Ba$_2$SeTe (#166)
functional: HSEsol
calculated energy band gap: 2.24 eV

YNi$_2$In (#166)
functional: HSE06
calculated energy band gap: 0.00 eV

wurtzite GaN (P63mc), -1.2% uniaxial strain along [11-20]
functional: DD-r²SCANH
calculated energy band gap: 3.52 eV
observed: unstrained GaN (hexagonal, P63mc): band gap = 3.44 eV (298 K)

BaSe$_3$ (#113), +1.2% axial strain in the [100] direction
functional: HSE06
calculated energy band gap: 1.87 eV
observed: unstrained BaSe3 (P-421m): band gap = 1.6 eV (powder, optical absorption edge)

BeZn$_3$Te$_4$ (#156)
functional: MGGAC
calculated energy band gap: 2.67 eV

W$_5$Mo$_4$ (#139), -2% isotropic strain within the (100) plane
functional: HSE06
calculated energy band gap: 0.00 eV

Zn3Al (C2/m), +1% biaxial strain in the (010) plane
functional: HSE06
calculated energy band gap: 0.00 eV

Be$_2$Sn$_2$PAs$_3$ (#5)
functional: HSE06
calculated energy band gap: 1.36 eV

WMoS$_3$Se (#156), +3.6% axial strain in the [0001] direction
functional: Hartree-Fock
calculated energy band gap: 5.51 eV

Ba$_2$La$_2$Ag$_2$SeS$_5$ (#8)
functional: HSE06
calculated energy band gap: 2.15 eV

Cu$_3$O (#162)
functional: HSE06
remark: doubtful
calculated energy band gap: 0.34 eV

Y$_2$ScAg$_3$O$_6$ (#12)
functional: B1WC
calculated energy band gap: 3.63 eV